First-principles data

compound  symmetry  case  theory  remark  result  measured
Mg2TiSiO6  R3, no. 146  -  PET-OMAD-S (machine-learned potential)  -  bulk modulus K 181 GPa  -
B2 CoAl  -  at a pressure of 12 GPa  PBE  -  DOS within ~0.2 eV of E_F 0.377 states/eV per atom; mean Fermi speed 3.054 10⁵ m/s; modulus of rigidity (Hill average) 132.1 GPa; Young's modulus E in the Hill approximation 332.7 GPa; C11 352.1 GPa; C12 169.1 GPa  CoAl (B2, Pm-3m) at ambient pressure: Young's modulus 294 GPa
ZnSe  Fm-3m, no. 225  -  r2SCAN+D3(BJ)  -  mean Fermi speed 4.616 10⁵ m/s; ΔE relative to the ZB phase 296.8 meV atom⁻¹  -
beta-Sn  -  at a pressure of 4 GPa  PBEsol  -  volumetric change -5.930 %  -
La4Sb3P  Pm-3m, no. 221  -  PBE  -  E_form -1.28 eV atom⁻¹  -
BN  F-43m  -1.5% biaxial strain in the (001) plane  revTPSS  -  volume 5.8 Å3/atom  unstrained BN (F-43m): volume 5.91 Å³/atom (diffraction)
rock-salt ScSb  -  +1% biaxial strain parallel to (110)  PBEsol  -  electron-phonon resistivity at 300 K 15.9 μΩ cm  -
CsCl-type ZrRu  -  -  r2SCAN  -  calculated E_gap 0.00 eV  -
HfMoN2  P-6m2  -  PBEsol  -  a 2.976 Å; cell length c 5.511 Å; D_calc 11.88 g/cc; mean NN distance 2.180 Å  -
TlScSe2  I4/mcm  -  vdW-DF2  -  hole effective mass m_h* harmonically averaged over directions 1.010 m₀  -
PtAlCu2  I-4m2  -  r2SCAN  -  product of resistivity and electron mean free path, averaged over directions 9.134 10⁻¹⁶ Ω m²; product of resistivity and electron mean free path in the ab plane 11.02 10⁻¹⁶ Ω m²; ρλ figure of merit for c-axis transport 6.805 10⁻¹⁶ Ω m²; Poisson's ratio (Hill) 0.362; longitudinal sound speed in the polycrystalline material 4.805 km s⁻¹; v_t (polycrystal) 2.232 km s⁻¹  -
inverse perovskite LiBaF3  -  under uniaxial strain of +1% in the [001] direction  GW (G0W0 from PBE)  -  calculated E_gap 9.80 eV  unstrained LiBaF3 (Pm-3m): optical gap 10.08 eV (single crystal, VUV absorption edge)
NbVC  P3m1, no. 156  -  optB86b-vdW  -  DOS within ~0.2 eV of E_F 0.577 states/eV per atom; mean Fermi speed 2.309 10⁵ m/s  -
BGaP2  P-4m2, no. 115  -  PBEsol  -  E_form -0.21 eV atom⁻¹  -
NaCl-type SnSe  -  -  rSCAN  -  volume 27.1 Å3/atom  volume 27.27 Å³/atom (diffraction)
ScGaAlN3  P3m1, no. 156  -  PBEsol  -  static dielectric constant 38.2  -
CaCl2  Fm-3m  -  LDA  -  Poisson's ratio (Hill) 0.346; longitudinal sound speed in the polycrystalline material 5.253 km s⁻¹; v_t (polycrystal) 2.550 km s⁻¹; Debye temperature from elastic wave velocities 299.2 K  -
MgO  Fm-3m  at 1.5 GPa  PBE+D2  -  volume 9.2 Å3/atom  MgO (Fm-3m) at ambient pressure: volume 9.35 Å³/atom (300 K, diffraction)
epsilon-TiH2  I4/mmm  at 2.5 GPa  r2SCAN  -  product of resistivity and electron mean free path in the ab plane 16.53 10⁻¹⁶ Ω m²; ρλ figure of merit for c-axis transport 14.67 10⁻¹⁶ Ω m²  -
cubic SrF2  -  -  LDA  -  volume 15.1 Å3/atom  volume 16.26 Å³/atom (diffraction)
PbCdSe2  R-3m, no. 166  -  PBEsol  doubtful: the gap is so narrow that the bands may be inverted  hole effective mass m_h* harmonically averaged over directions 0.411 m₀  -
MgGeN2  R-3m  +3% biaxial strain in the (0001) plane  PBEsol  -  longitudinal sound speed in the polycrystalline material 7.800 km s⁻¹; v_t (polycrystal) 4.819 km s⁻¹; Debye temperature from elastic wave velocities 735.2 K  -
ZrSiC2  P3m1, no. 156  -3% biaxial strain parallel to (0001)  r2SCAN  -  strain energy 20.00 meV atom⁻¹; mean in-plane stress σ_∥ (positive = tensile) -8.355 GPa  -
SrHgO2  R-3m, no. 166  -  HSE06@PBE  -  calculated E_gap 3.95 eV  -
VNbN2  P-6m2, no. 187  constrained to the HfNbN2 lattice  revPBE  -  DOS within ~0.2 eV of E_F 0.445 states/eV per atom; mean Fermi speed 2.572 10⁵ m/s  -
ScGaN2  P3m1  on the lattice of ScInN2  PBEsol  -  modulus of rigidity (Hill average) 56.09 GPa; Young's modulus E in the Hill approximation 136.4 GPa; C11 159.1 GPa; C12 41.45 GPa; C13 44.74 GPa  -
Ga3PN2  I-4m2, no. 119  -  MACE-MPA-0 (machine-learned potential)  -  volume 14.5 Å3/atom  -
ZrNi2Ga  Fm-3m  on the lattice of TiNi2Ga  LDA  -  calculated E_gap 0.00 eV  unstrained ZrNi2Ga (L2_1 Heusler, Fm-3m): band gap 0 eV (a metal, no gap)
TiRuAl  I4mm  -  PBEsol  -  E_form -0.59 eV atom⁻¹  -
TaMo  Pm-3m  on the lattice of WMo  PET-OMAD-S (machine-learned potential)  -  longitudinal sound speed in the polycrystalline material 4.900 km s⁻¹; v_t (polycrystal) 2.123 km s⁻¹; Debye temperature from elastic wave velocities 286.3 K  -
La4As3P  Pm-3m  -  LDA  -  bulk modulus K 77 GPa  -
Na3As-type Na3Sb  -  +1% biaxial strain parallel to (0001)  r2SCAN  -  conduction-band effective mass 0.12 m₀  -